Simulation summary

wurtzite AlP [P6_3mc] by CHGNet 0.3.0 (machine-learned potential) → bulk modulus 82 GPa; vs experiment: AlP (F-43m): bulk modulus = 95 GPa
LiZnN [F-43m] by DFT (LDA) → bulk modulus 140 GPa
Tl2BiSbS4 [C2/m] by PET-OMAD-S (machine-learned potential) → bulk modulus 44 GPa
BaPtPb [P-6m2] by PET-MAD-S 1.6 (machine-learned potential) → bulk modulus 48 GPa
silver subfluoride (Ag2F) [P-3m1] by DFT-r2SCAN → bulk modulus 96 GPa
ReSTe [R3m] by rVV10 → bulk modulus 46 GPa
Zn6Te5S [P31m] by Stillinger-Weber (force field) → bulk modulus 66 GPa
hexagonal CdTe by DFT-PBE → bulk modulus 35 GPa; vs experiment: CdTe (zincblende, F-43m): bulk modulus = 44.5 GPa
Rb2BaMgP2O8 [P-3m1] by SevenNet-0+D3(BJ) (machine-learned potential) → bulk modulus 75 GPa
TiNb2MoC2 [Cm] by MACE-MPA-0 (machine-learned potential) → bulk modulus 217 GPa
Pb2ScNbO6 [Amm2] by DFT-PBEsol → bulk modulus 108 GPa
NiFeSb [F-43m] by PET-OMat-S (machine-learned potential) (remark: not the ground state) → bulk modulus 113 GPa
InGa2AlO6 [R3] by SevenNet-0 (machine-learned potential) → bulk modulus 185 GPa
Al3AsSb2 [P3m1] by DFT-PBE → bulk modulus 54 GPa
hexagonal WO3 [P6/mmm] by BLYP → bulk modulus 171 GPa; vs experiment: WO3 (P21/c): bulk modulus = 27 GPa
cubic ReO3 [Pm-3m] by PET-MAD-S 1.6 (machine-learned potential) → bulk modulus 255 GPa; vs experiment: bulk modulus = 211 GPa (from measured elastic constants)